We ran optB86b-vdW on zinc-blende InSb (F-43m) and found that its B_0 is 40 GPa. Experiment gives it a bulk modulus of 47.4 GPa (zincblende).
We ran PBE+U on corundum-type V₂O₃ and found that its B_0 is 196 GPa. In experiments on V2O3 (R-3c), the bulk modulus is 165.79 GPa (α-Al2O3 type (trigonal), single crystal, 273 K, isothermal, Hill average, ultrasonic pulse).
We ran vdW-DF2 on fluorite CdF2 (Fm-3m) and found that its B_0 is 92 GPa. Experimentally, CdF2 (Fm-3m) has a bulk modulus of 105.4 GPa (adiabatic).
When NaVSi₂O₆ (C2/c, no. 15) is calculated with revPBE+D3, the B_0 is 113 GPa. Experiment gives it a bulk modulus of 114.7 GPa (single crystal, single-crystal XRD in diamond-anvil cell to 11 GPa).
We ran DFT (LDA) on γ-Ni₃₁Si₁₂ and found that its B_0 is 244 GPa.
We ran BLYP on Gd₃Ga₅O₁₂ (Ia3̄d, no. 230) and found that its B_0 is 141 GPa. Experiment gives it a bulk modulus of 172 GPa (garnet, single crystal, 298 K, from single-crystal stiffnesses).
We ran PBE0 on ThMn12-type TiBe₁₂ and found that its B_0 is 132 GPa. When it is measured, the bulk modulus is 123 GPa.
When Ca₂CuO₃ (Immm, no. 71) is calculated with rVV10, the B_0 is 115 GPa.
We ran r2SCAN, Reuss's bound at 300 K on Ti2SnC MAX phase (P63/mmc) and found that its B_0 is 139 GPa. In experiments on it, the bulk modulus is 152 GPa (MAX phase).
When C (Fd3̄m, no. 227) is calculated with revPBE+D3, the B_0 is 441 GPa. In experiments on it, the bulk modulus is 445 GPa (diamond, single crystal).
We ran BLYP, Reuss's bound, as under hydrostatic pressure on rutile-type ZnF₂ and found that its B_0 is 88 GPa. As measured, ZnF2 (P42/mnm) has a bulk modulus of 109.57 GPa (rutile, 298 K, isothermal, Hill average of single-crystal constants, ultrasonic pulse).
When ZB InP is calculated with optB88-vdW, the B_0 is 60 GPa. As measured, it has a bulk modulus of 71 GPa (from measured elastic constants).
We ran r2SCAN+D3, Reuss's bound, as under hydrostatic pressure on tetragonal CeVO₄ (I4₁/amd, no. 141) and found that its B_0 is 108 GPa. In the lab, CeVO4 (I41/amd) shows a bulk modulus of 125 GPa (zircon, powder, 300 K, high-pressure synchrotron XRD).
We ran PBE+D3 on helvine (Be₃Mn₄Si₃O₁₂S) (remark: D3 may have made this false) and found that its B_0 is 116 GPa. In the lab, Be3Mn4Si3O12S (P-43n) shows a bulk modulus of 111 GPa (helvite, single crystal, single-crystal compression).
We ran BLYP on WB4 (P63/mmc) and found that its B_0 is 271 GPa. Measurements on WB4 (hexagonal hP10, P63/mmc) find a bulk modulus of 262.5 GPa (single crystal, 295 K, single-crystal X-ray diffraction under pressure to 54 GPa).
We ran PBEsol, Reuss's bound, as under hydrostatic pressure on O'3-NaNiO₂ and found that its B_0 is 118 GPa. Measurements on it find a bulk modulus of 119.6 GPa (monoclinic Jahn-Teller distorted layered, 290 K, high-pressure neutron powder diffraction).
When zinc blende CdS is calculated with MS2, the B_0 is 60 GPa. Experiment gives CdS (P63mc) a bulk modulus of 64.3 GPa.
We ran r2SCAN0 on Co₃Al₂Si₃O₁₂ garnet and found that its B_0 is 198 GPa.
We ran r2SCAN0 on half-Heusler HfCoSb (F-43m) and found that its B_0 is 166 GPa.
We ran revPBE on Cs₂W₃O₉(TeO₃) (P6₃, no. 173) and found that its B_0 is 36 GPa.
We ran HSE06+D3 on tetragonal NaBH₄ (P4₂/nmc, no. 137) and found that its B_0 is 25 GPa. In experiments on it, the bulk modulus is 22.2 GPa (tetragonal).
When cubic Laves phase CeAl₂ is calculated with PBE+D3, the B_0 is 78 GPa. Experiment gives it a bulk modulus of 62 GPa (C15 Laves, powder, 298 K, Murnaghan fit below 15 GPa, helium medium, high-pressure XRD).
We ran PBE0 on Cs₂AgBiCl₆ double perovskite and found that its B_0 is 24 GPa.
We ran rev-vdW-DF2 on Pd (Fm-3m) and found that its B_0 is 180 GPa. Experiment gives it a bulk modulus of 180.8 GPa (298 K, isothermal).
We ran r2SCANh, Reuss's bound, as under hydrostatic pressure on eitelite Na₂Mg(CO₃)₂ and found that its B_0 is 74 GPa. When it is measured, the bulk modulus is 71.1 GPa (single crystal, synchrotron single-crystal XRD in a diamond-anvil cell to 13.7 GPa).
We ran r2SCAN+D3 on B1 ZrC and found that its B_0 is 235 GPa. Experimentally, it has a bulk modulus of 223 GPa (cubic, 293 K, polycrystal average from single-crystal data).
When orthorhombic perovskite CaZrO₃ is calculated with DFT (PBE), the B_0 is 150 GPa. In experiments on CaZrO3 (Pnma), the bulk modulus is 154 GPa (GdFeO3-type perovskite, isothermal, from high-pressure compression).
When rhombohedral Bi2Se3 (R-3m) is calculated with rev-vdW-DF2, the B_0 is 35 GPa. Experimentally, it has a bulk modulus of 32.9 GPa (powder, equation-of-state fit).
We ran DFT (PBEsol) on ErVO4 (I41/amd) and found that its B_0 is 147 GPa. Experiment gives ErVO4 (I41/amd) a bulk modulus of 136 GPa (from Brillouin-scattering elastic constants).
We ran rVV10 on cubic NaClO₃ and found that its B_0 is 33 GPa. Measurements on it find a bulk modulus of 25.89 GPa (cubic, 298 K, adiabatic, from single-crystal constants, resonance).
When LuNi₂B₂C (I4/mmm, no. 139) is calculated with DFT (PBE), the B_0 is 191 GPa.
When huntite-type YAl₃(BO₃)₄ is calculated with r2SCAN0, the B_0 is 216 GPa.